{"compound": "KLiMgTe₂", "space_group": "I-4m2, no. 119", "method": "HSE06 hybrid DFT", "calculated lowest direct bandgap [eV]": 3.17, "calculated E_g (with SOC) [eV]": 2.86}
{"compound": "Rh2SnAs", "space_group": "Pmn21", "system": "(001) surface", "method": "r2SCAN meta-GGA", "γ_surf [J/m²]": 1.45}
{"compound": "MgZnO2", "space_group": "I-42d", "method": "r2SCAN+rVV10", "ρ_calc [g/cm3]": 4.31, "energy relative to the most stable decomposition products [meV per atom]": 80, "cohesive energy [eV/atom]": 4.56}
{"compound": "BaLaGaO4", "space_group": "P212121", "method": "HSE06 hybrid DFT", "calculated lowest direct bandgap [eV]": 5.66}
{"compound": "RbNaO", "space_group": "P4/nmm", "method": "r2SCAN meta-GGA", "r2SCAN-calculated ε_inf": 3.11}
{"compound": "CaMg₂₈PdCr₂O₃₂", "space_group": "Fmm2, no. 42", "method": "HSE06 hybrid DFT", "V/N [Å3/atom]": 9.6}
{"compound": "InZr₃N₂", "space_group": "P6₃/mmc, no. 194", "method": "r2SCAN meta-GGA", "K_0 [GPa]": 169}
{"compound": "epsilon-Ag₂V₄O₁₁", "method": "r2SCAN+rVV10", "V/N [Å3/atom]": 11.7, "lab value": "volume = 12.13 Å³/atom (diffraction)"}
{"compound": "Hg₂In₂Te", "space_group": "R-3m, no. 166", "method": "optB86b-vdW", "formation energy [eV/atom]": -0.13}
{"compound": "Hf₅Al₂C₃", "space_group": "R-3m, no. 166", "system": "Co interstitial", "method": "r2SCAN meta-GGA", "E_bind (single Co interstitial) [eV]": 0.04, "relaxation volume of one Co interstitial [Å³]": 4.1, "change in total cell magnetisation on addition of one cobalt atom [Bohr magnetons]": 1.42}
{"compound": "Ag₁₆Ta₁₅MoO₄₈", "space_group": "P1, no. 1", "method": "r2SCAN meta-GGA", "magnetic moment [Bohr magnetons per atom]": 0.00}
{"compound": "Fe(CH6N4S)2(SCN)2", "space_group": "P-1", "method": "r2SCAN+rVV10", "calculated band gap [eV]": 2.02}